formula, space group, system, functional, calculated E_g [eV], experimental value
In4Al2P3Sb3, Cm, +3% (001) biaxial strain, PBE+D3(BJ), 0.00, -
Nb2O5, Pbam, -, r²SCAN, 3.04, Nb2O5 (phase not stated): band gap = 3.4 eV (n-type)
cesium tin(IV) iodide double perovskite, -, +1.5% (001) biaxial strain, HSEsol, 0.62, -
cubic BaZrO3, Pm-3m, -, rVV10, 3.24, band gap = 5.3 eV (cubic perovskite)
HfNBr, -, sheet, PBE0@PBE, 3.98, -
ordered Ga0.5Al0.5P0.5As0.5, Pmm2, +1% (001) biaxial strain, PBEsol+D3(BJ), 1.26, -
Mg4TiSnO8, F-43m, shear strain of +1.5% between the [110] and [001] directions, HSE06, 4.73, -
ordered AlSe0.5S0.5, R3m, -, GW (G0W0 from PBE), 2.19, -
AuSbSe2, R3m, at the lattice parameters of AuSbTe2, PBEsol, 0.00, -
rock-salt SrO, Fm-3m, -, GW (G0W0 from PBE), 4.95, band gap = 5.7 eV
NiAg2, Immm, -, rSCAN, 0.00, -
tantalum pentoxide, Cmmm, +3% strain applied along the [100] axis, GW (G0W0 from PBE), 3.20, "unstrained Ta2O5 (Amm2): band gap = 4.0 eV (powder, diffuse reflectance)"
ordered Sn0.75Si0.25C, P-43m, "(001) in-plane biaxial strain of +1.5%, no out-of-plane cell relaxation", HSE06@PBE, 2.30, -
W2F5, P4/mmm, -, HSE06, 0.00, -
Na4RuIrO6, C2, -, LAK, 0.39, -
TiS2, P-3m1, "+1.5% biaxial strain in the (0001) plane, other dimensions held", r²SCAN, 0.00, "TiS2 (P-3m1): band gap = 0.3 eV (give or take 0.1, an indirect gap, at an unstated temperature, by angle-resolved photoemission, on a nearly stoichiometric sample)"
NbMoS4, P-6m2, +1% strain applied along the [11-20] axis, r²SCAN, 0.00, -
Pb3ZrSn2O9, P4/mmm, -, PBEsol, 1.93, -
LiBiO3, R-3c, -, GW (G0W0 from PBE), 1.21, LiBiO3 (Pccn): band gap = 1.63 eV
CuNbO2S, Cc, -, PBEsol, 0.28, -
Cu2InGaSe4, I-4, "+2% biaxial strain in the (001) plane, other dimensions held", PBE, 0.00, -
monoclinic zirconia, P21/c, -0.5% (010) biaxial strain, HSE06@PBE, 5.54, unstrained ZrO2 (P21/c): band gap = 5.5 eV
NbSi2C2Sn, P3m1, -, rev-vdW-DF2, 0.00, -
rock-salt CaTe, Fm-3m, -, PBE, 1.58, optical gap = 4.1 eV
NaZn2BO3F2, R-3c, at 5 GPa, HSE06@PBE, 5.00, -
ordered Sb2Se1.5Te1.25S0.25, -, "free-standing 2D crystal, strained +3% along both in-plane axes", PBE+D3(BJ), 0.53, -
ordered Hf0.25Ti0.75O2, C222, external pressure of 4 GPa, GFN1-xTB (tight binding), 1.60, -
CeOSe, F-43m, -, LDA, 1.02, -
tetragonal perovskite lead titanate, -, +2.4% (001) biaxial strain, PBEsol+U, 2.14, -
ordered Sn1.5Ge0.5SiN4, Pm, -1.5% (001) biaxial strain, PBEsol, 1.33, -
LiBiTiSnO6, R3, -, PBEsol, 2.21, -
TiSnSe4, -, "free-standing 2D crystal, strained +1.2% along both in-plane axes", PBEsol, 0.00, -